Within r²SCAN, Ag3PSe4 [Pmn2_1] (ε_biax = +1.6% in the (100) plane) is found to have a lattice constant a of 7.838 Å, a lattice constant b of 7.455 Å, a lattice constant c of 6.779 Å, a density of 5.622 g/cm³, a mean distance to the nearest neighbour of 2.382 Å and a shortest distance from Ag to its first shell of neighbours of 2.623 Å.

Within r²SCAN, CoGe2 [Cmce] (+1% uniaxial strain along [100]) is found to have a lattice constant a of 10.90 Å, a lattice constant b of 5.584 Å, a lattice constant c of 5.589 Å, a density of 7.976 g/cm³, a mean distance to the nearest neighbour of 2.449 Å and a shortest distance from Co to its first shell of neighbours of 2.445 Å. Experimentally, unstrained CoGe2 (face-centered orthorhombic) has a density of 7.5 g/cm³.

the thallium zinc fluoride Tl2ZnF4 [I4/mmm] (ε_biax = +1% in the (001) plane) was studied in HSE06, where its lattice constant a equals 4.191 Å, its lattice constant c equals 14.08 Å, its density equals 7.388 g/cm³, its mean distance to the nearest neighbour equals 2.294 Å, its shortest distance from Tl to its first shell of neighbours equals 2.938 Å and its longest distance from Tl to its first shell of neighbours equals 2.984 Å. As measured, unstrained Tl2ZnF4 (K2NiF4 type, I4/mmm) has a = 4.105, c = 14.1 Å.

Within HSE06, Cu2HgSiS4 [I-42m] (at 6 GPa) is found to have a lattice constant a of 5.369 Å, a lattice constant c of 10.12 Å, a density of 5.512 g/cm³, a mean distance to the nearest neighbour of 2.200 Å, a shortest distance from Hg to its first shell of neighbours of 2.514 Å and a longest distance from Hg to its first shell of neighbours of 2.514 Å. In experiments on Cu2HgSiS4 (orthorhombic, Pmn21) at ambient pressure, the density is 5.2271 g/cm³ (X-ray density).

Within HSE06, InGa4P4Sb [Imm2] is found to have a lattice constant a of 3.992 Å, a lattice constant b of 20.23 Å, a lattice constant c of 5.653 Å, a density of 4.650 g/cm³, a mean distance to the nearest neighbour of 2.414 Å and a shortest distance from Sb to its first shell of neighbours of 2.623 Å.

Within r²SCAN, the uranium cadmium oxide UCd2O5 [C2/c] is found to have a lattice constant a of 11.64 Å, a lattice constant c of 8.044 Å, a density of 7.696 g/cm³, a mean distance to the nearest neighbour of 2.079 Å, a β of the conventional cell of 111.3 ° and a shortest distance from Cd to its first shell of neighbours of 2.163 Å.

Within r²SCAN, the yttrium cobalt carbide YCoC [P4_2/mmc] is found to have a lattice constant a of 3.634 Å, a lattice constant c of 6.911 Å, a density of 5.816 g/cm³ and a mean distance to the nearest neighbour of 2.047 Å. Experiment gives it a = 3.65, c = 6.864 Å.

Within r²SCAN, ordered Nb0.5Ta1.5C [C2/m] (ε_biax = +3% in the (001) plane) is found to have a lattice constant a of 10.20 Å, a lattice constant b of 6.427 Å, a lattice constant c of 7.289 Å, a density of 12.62 g/cm³, a mean distance to the nearest neighbour of 2.182 Å and a shortest distance from Nb to its first shell of neighbours of 2.185 Å.

Within r2SCAN+rVV10, the calcium manganese iodide Ca2MnI6 [R-3] is found to have a lattice constant a of 7.565 Å, a lattice constant c of 20.79 Å, a density of 4.334 g/cm³ and a mean distance to the nearest neighbour of 2.979 Å.

NaClF [I4/mmm] was studied in HSE06, where its lattice constant a equals 3.370 Å, its lattice constant c equals 18.82 Å, its density equals 2.406 g/cm³, its mean distance to the nearest neighbour equals 2.190 Å, its shortest distance from Na to its first shell of neighbours equals 2.291 Å and its longest distance from Na to its first shell of neighbours equals 2.384 Å.

lead telluride (PbTe) [Pm-3m] (at a pressure of 1.5 GPa) was studied in r²SCAN, where its lattice constant a equals 3.943 Å, its density equals 9.070 g/cm³, its mean distance to the nearest neighbour equals 3.415 Å, its shortest distance from Te to its first shell of neighbours equals 3.415 Å, its longest distance from Te to its first shell of neighbours equals 3.415 Å and its change in volume equals -3.345 %. In experiments on PbTe (altaite, Fm-3m) at ambient pressure, the density is 8.16 g/cm³ (293 K).

Within PBEsol, CoNi2Ag3Al6 [Pm] is found to have a lattice constant a of 6.911 Å, a lattice constant b of 2.893 Å, a lattice constant c of 8.689 Å, a density of 6.682 g/cm³, a mean distance to the nearest neighbour of 2.524 Å and a β of the conventional cell of 108.8 °.

ordered Mg0.25Hg0.75S [R3m] (-1% [1-100] uniaxial strain) was studied in HSE06, where its lattice constant a equals 4.125 Å, its lattice constant c equals 40.58 Å, its density equals 6.237 g/cm³, its mean distance to the nearest neighbour equals 2.519 Å, its shortest distance from S to its first shell of neighbours equals 2.450 Å and its longest distance from S to its first shell of neighbours equals 2.565 Å.

Within r²SCAN, ScTaPt4Ga2 [P-6m2] (at 3 GPa) is found to have a lattice constant a of 4.228 Å, a lattice constant c of 8.469 Å, a density of 14.51 g/cm³, a mean distance to the nearest neighbour of 2.607 Å, a shortest distance from Pt to its first shell of neighbours of 2.516 Å and a longest distance from Pt to its first shell of neighbours of 2.915 Å.

Within r2SCAN+rVV10, Si6C5Sn [P3m1] (at a pressure of 1 GPa) is found to have a lattice constant a of 2.931 Å, a lattice constant c of 20.23 Å, a density of 3.832 g/cm³, a mean distance to the nearest neighbour of 1.914 Å, a shortest distance from Sn to its first shell of neighbours of 2.693 Å and a longest distance from Sn to its first shell of neighbours of 2.931 Å.

PdPtGe [P63mc] (+2.4% biaxial strain in the (0001) plane) was studied in r²SCAN, where its lattice constant a equals 4.190 Å, its lattice constant c equals 6.389 Å, its density equals 12.79 g/cm³, its mean distance to the nearest neighbour equals 2.537 Å, its shortest distance from Pt to its first shell of neighbours equals 2.506 Å and its longest distance from Pt to its first shell of neighbours equals 2.921 Å.

Within r²SCAN, the manganese rhodium tungsten oxide MnRh2WO8 [Cmmm] is found to have a lattice constant a of 6.436 Å, a lattice constant b of 6.462 Å, a lattice constant c of 6.064 Å, a density of 7.540 g/cm³, a mean distance to the nearest neighbour of 1.935 Å and a shortest distance from W to its first shell of neighbours of 1.924 Å.

the zinc gold antimonide ZnAuSb [P6_3mc] was studied in PBEsol, where its lattice constant a equals 4.309 Å, its lattice constant c equals 7.952 Å, its density equals 9.977 g/cm³, its mean distance to the nearest neighbour equals 2.666 Å, its shortest distance from Zn to its first shell of neighbours equals 2.631 Å and its longest distance from Zn to its first shell of neighbours equals 2.631 Å.

Hf2Pt2S3Se5 [P3m1] (+2% [1-100] uniaxial strain) was studied in HSE06+D3, where its lattice constant a equals 3.710 Å, its lattice constant c equals 23.21 Å, its density equals 7.525 g/cm³, its mean distance to the nearest neighbour equals 2.517 Å, its shortest distance from S to its first shell of neighbours equals 2.415 Å and its longest distance from S to its first shell of neighbours equals 2.545 Å.

Within r2SCAN+D3(BJ), C5H8BrIN2OS [P-1] is found to have a lattice constant a of 7.704 Å, a lattice constant b of 8.652 Å, a lattice constant c of 9.270 Å, a density of 2.366 g/cm³ and a mean distance to the nearest neighbour of 1.310 Å. In the lab, it shows a = 7.786, b = 8.719, c = 9.403 Å (single crystal, 293 K, single-crystal X-ray diffraction, on the paper's own axes).

In2Al5P5Sb2 [R3m] (+1.5% uniaxial strain along [11-20]) was studied in HSE06, where its lattice constant a equals 4.093 Å, its lattice constant c equals 70.23 Å, its density equals 3.695 g/cm³, its mean distance to the nearest neighbour equals 2.461 Å, its shortest distance from P to its first shell of neighbours equals 2.355 Å and its longest distance from P to its first shell of neighbours equals 2.564 Å.

the W-Pd compound W3Pd2 [I4/mmm] (ε_biax = +2% in the (110) plane) was studied in r²SCAN, where its lattice constant a equals 2.680 Å, its lattice constant c equals 21.45 Å, its density equals 16.50 g/cm³, its mean distance to the nearest neighbour equals 2.680 Å, its shortest distance from Pd to its first shell of neighbours equals 2.680 Å and its longest distance from Pd to its first shell of neighbours equals 2.894 Å.

the lead cadmium tin sulfide PbCdSn4S6 [P2/m] (at a pressure of 4 GPa) was studied in r²SCAN, where its lattice constant a equals 7.005 Å, its lattice constant b equals 4.021 Å, its lattice constant c equals 9.744 Å, its density equals 5.971 g/cm³, its mean distance to the nearest neighbour equals 2.789 Å and its shortest distance from S to its first shell of neighbours equals 2.742 Å.

scandium oxyiodide (ScOI) [C2/m] was studied in r2SCAN+D3(BJ), where its lattice constant a equals 19.36 Å, its lattice constant b equals 3.851 Å, its lattice constant c equals 7.192 Å, its density equals 4.662 g/cm³, its mean distance to the nearest neighbour equals 2.404 Å and its β of the conventional cell equals 93.52 °. In the lab, it shows a = 19.333, b = 3.861, c = 7.224 Å (on the paper's own axes).

Within PBEsol, the strontium actinium iron oxide SrAcFeO4 [I4mm] (ferromagnetic alignment) is found to have a lattice constant a of 3.792 Å, a lattice constant c of 13.10 Å, a density of 7.663 g/cm³ and a mean distance to the nearest neighbour of 2.152 Å.

Within r²SCAN, the hafnium molybdenum zirconium nitride HfMoZr4N6 [Pm] (-1.2% [001] uniaxial strain) is found to have a lattice constant a of 5.579 Å, a lattice constant b of 3.225 Å, a lattice constant c of 7.738 Å, a density of 8.629 g/cm³, a mean distance to the nearest neighbour of 2.231 Å and a shortest distance from Zr to its first shell of neighbours of 2.232 Å.

AgInS2 [Amm2] was studied in r²SCAN, where its lattice constant a equals 8.303 Å, its lattice constant b equals 8.224 Å, its lattice constant c equals 11.62 Å, its density equals 4.802 g/cm³ and its mean distance to the nearest neighbour equals 2.462 Å. Measurements on AgInS2 (chalcopyrite, I-42d) find a density of 5 g/cm³ (low-temperature form).

Within HSE06, HfSi3C4 [Amm2] (Pm order) is found to have a lattice constant a of 3.183 Å, a lattice constant b of 6.454 Å, a lattice constant c of 9.072 Å, a density of 5.538 g/cm³ and a mean distance to the nearest neighbour of 1.916 Å.

the hafnium vanadium sulfide Hf2VS6 [R-3] (at a pressure of 3 GPa) was studied in r2SCAN+D3(BJ) (remark: doubtful: the run may have ended in a false, metastable or unconverged electronic or spin state), where its lattice constant a equals 6.029 Å, its lattice constant c equals 16.56 Å, its density equals 5.737 g/cm³, its mean distance to the nearest neighbour equals 2.420 Å and its change in volume equals -5.984 %.

HgCd3Se2Te2 [R3m] was studied in HSE06, where its lattice constant a equals 4.498 Å, its lattice constant c equals 44.05 Å, its density equals 6.137 g/cm³, its mean distance to the nearest neighbour equals 2.713 Å, its shortest distance from Te to its first shell of neighbours equals 2.797 Å and its longest distance from Te to its first shell of neighbours equals 2.847 Å.

C7H5Br2NO2 [P-1] (+3% [001] uniaxial strain) was studied in r2SCAN+D3(BJ), where its lattice constant a equals 4.188 Å, its lattice constant b equals 8.671 Å, its lattice constant c equals 12.05 Å, its density equals 2.380 g/cm³, its mean distance to the nearest neighbour equals 1.238 Å and its shortest distance from Br to its first shell of neighbours equals 1.891 Å. Experimentally, C7H5Br2NO2 (P-1) has a = 4.259, b = 8.674, c = 12.083 Å (single crystal, 293 K, single-crystal X-ray diffraction, on the paper's own axes).

Within r²SCAN, the Ti-Rh-Al compound TiRh4Al5 [P4/mmm] (ε_biax = -1.5% in the (001) plane) is found to have a lattice constant a of 2.911 Å, a lattice constant c of 16.11 Å, a density of 7.231 g/cm³, a mean distance to the nearest neighbour of 2.585 Å, a shortest distance from Al to its first shell of neighbours of 2.550 Å and a longest distance from Al to its first shell of neighbours of 3.053 Å.